[r²SCAN] Zn₇MnV₁₆O₄₈ in C2/m, no. 12: K0 = 62 GPa
[r²SCAN] Tb₃Ir₂Ge₃ in Cmcm, no. 63: K0 = 116 GPa
[r²SCAN] Ba₃SnS₅ in P4/ncc, no. 130: K0 = 29 GPa
[r2SCAN+rVV10] Sn2Se3 in P21/m: K0 = 29 GPa
[r²SCAN] Bi3AsO6 in P-1: K0 = 24 GPa
[r²SCAN] Li2CaMgAl2N4 in P-1: K0 = 113 GPa
[PBEsol] La₃GaHf₅Se₃S₁₀ in C2/m, no. 12: K0 = 48 GPa
[r²SCAN] BaSc₃₁S₃₂ in Pm, no. 6: K0 = 57 GPa
[r2SCAN+rVV10] MgZn4Te5 in I-4: K0 = 49 GPa
[r²SCAN] ScZrC in F4̄3m, no. 216: K0 = 111 GPa
[r²SCAN] Sb2O3 in Pccn: K0 = 24 GPa [experimental value: bulk modulus 27 GPa (powder, high-pressure X-ray diffraction)]
[r2SCAN+rVV10] elpasolite Cs₂NaLuCl₆: K0 = 25 GPa
[r²SCAN] Hf₂Nb₃C₂ in I4/mmm, no. 139: K0 = 198 GPa
[r²SCAN] UMo₂₆ in Im3̄m, no. 229: K0 = 264 GPa
[r²SCAN] La₂CuAlO₆ in R3̄, no. 148: K0 = 183 GPa
[r²SCAN] CsHf5Ta2N8 in P-6m2: K0 = 207 GPa